{"compound": "TmBi2O4Br", "space_group": "P4/mmm", "method": "hybrid DFT (HSE06)", "remark": "4f levels left out", "computed minimum direct band gap [eV]": 2.82}
{"compound": "Mg3OsH6", "space_group": "Cmc21", "method": "hybrid DFT (HSE06)", "computed minimum direct band gap [eV]": 2.92}
{"compound": "ThZrI8", "space_group": "I-4", "method": "hybrid DFT (HSE06)", "computed minimum direct band gap [eV]": 1.98}
{"compound": "SrLu2Al2O7", "space_group": "I4/mmm", "method": "PBE0", "computed minimum direct band gap [eV]": 7.04, "density [g/cm³]": 7.71}
{"compound": "Ba2CaMoO6", "space_group": "I4/m", "method": "hybrid DFT (HSE06)", "computed minimum direct band gap [eV]": 3.64, "density [g/cm³]": 5.74, "decomposition energy ΔE_d (compound minus competing phases) [meV/atom]": -39}
{"compound": "NiGe(OH)6", "space_group": "R3", "method": "r2SCAN+U+rVV10", "computed minimum direct band gap [eV]": 4.60}
{"compound": "CuPa2O6", "space_group": "Immm", "method": "DFT (r2SCAN)", "computed minimum direct band gap [eV]": 1.67}
{"compound": "MnVO(AsO4)", "space_group": "C2/c", "method": "DFT (r2SCAN)", "computed minimum direct band gap [eV]": 1.05}
{"compound": "LiCaH3", "space_group": "R-3c", "method": "hybrid DFT (HSE06)", "computed minimum direct band gap [eV]": 3.54}
{"compound": "demicheleite-(I) (bismuth thioiodide)", "method": "hybrid DFT (HSE06)", "computed minimum direct band gap [eV]": 2.43, "measured": "smallest direct gap = 1.63 eV (room-temperature photoluminescence peak)"}
{"compound": "CrB2O6", "space_group": "I-42m", "method": "hybrid DFT (HSE06)", "computed minimum direct band gap [eV]": 2.56}
{"compound": "MgMnO2(OH)2", "space_group": "C2/m", "method": "DFT-PBE", "computed minimum direct band gap [eV]": 1.89}
{"compound": "Re2OBr4Cl2", "space_group": "C2/m", "method": "r2SCAN+rVV10", "computed minimum direct band gap [eV]": 0.45}
{"compound": "NaB2AsO6", "space_group": "P1", "method": "DFT (r2SCAN)", "computed minimum direct band gap [eV]": 4.79}
{"compound": "perovskite CsCaH3", "space_group": "Pm-3m", "method": "hybrid DFT (HSE06)", "computed minimum direct band gap [eV]": 4.30}
{"compound": "K2Be2GeSe", "space_group": "Imm2", "method": "hybrid DFT (HSE06)", "computed minimum direct band gap [eV]": 1.00}
{"compound": "Sc2Hf5O13", "space_group": "P1", "method": "hybrid DFT (HSE06)", "computed minimum direct band gap [eV]": 5.63}
{"compound": "TaMn4As4F", "space_group": "I-4", "method": "hybrid DFT (HSE06)", "computed minimum direct band gap [eV]": 1.83}
{"compound": "InAsF6", "space_group": "R-3", "method": "hybrid DFT (HSE06)", "computed minimum direct band gap [eV]": 4.95}
{"compound": "Na4UO5", "space_group": "I4/m", "method": "hybrid DFT (HSE06)", "computed minimum direct band gap [eV]": 4.17}
{"compound": "Be2CO4", "space_group": "I-42d", "method": "DFT-PBE", "computed minimum direct band gap [eV]": 6.24}
{"compound": "Ba2Mn2CuAlP4", "space_group": "P42/nmc", "method": "DFT (r2SCAN)", "computed minimum direct band gap [eV]": 0.20}
{"compound": "K2HgCdP2", "space_group": "Ibam", "method": "hybrid DFT (HSE06)", "computed minimum direct band gap [eV]": 0.81}
{"compound": "ZnAs", "space_group": "Pbca", "method": "hybrid DFT (HSE06)", "computed minimum direct band gap [eV]": 1.40}
{"compound": "NaNbCl6", "space_group": "R3", "method": "hybrid DFT (HSE06)", "computed minimum direct band gap [eV]": 3.41}
{"compound": "vacancy-ordered double perovskite cesium hexabromoplatinate(IV)", "method": "hybrid DFT (HSE06)", "computed minimum direct band gap [eV]": 2.28, "measured": "optical gap = 1.88 eV (powder)"}
{"compound": "RbMnO2", "space_group": "I-42d", "method": "hybrid DFT (HSE06)", "computed minimum direct band gap [eV]": 0.91}
{"compound": "Li3Al3Se4S2", "space_group": "Pna21", "method": "r2SCANh", "computed minimum direct band gap [eV]": 4.66, "density [g/cm³]": 3.02, "decomposition energy ΔE_d (compound minus competing phases) [meV/atom]": 3}
{"compound": "CrNbF6", "space_group": "R-3", "method": "hybrid DFT (HSE06)", "computed minimum direct band gap [eV]": 1.55}
{"compound": "wurtsalt ZnZrN2", "method": "DFT (r2SCAN)", "computed minimum direct band gap [eV]": 3.11}
{"compound": "AsTeO4F", "space_group": "P4/n", "method": "hybrid DFT (HSE06)", "computed minimum direct band gap [eV]": 5.06}
{"compound": "Ag2Fe2TeSe3", "space_group": "C2", "method": "hybrid DFT (HSE06)", "computed minimum direct band gap [eV]": 1.58, "density [g/cm³]": 5.53}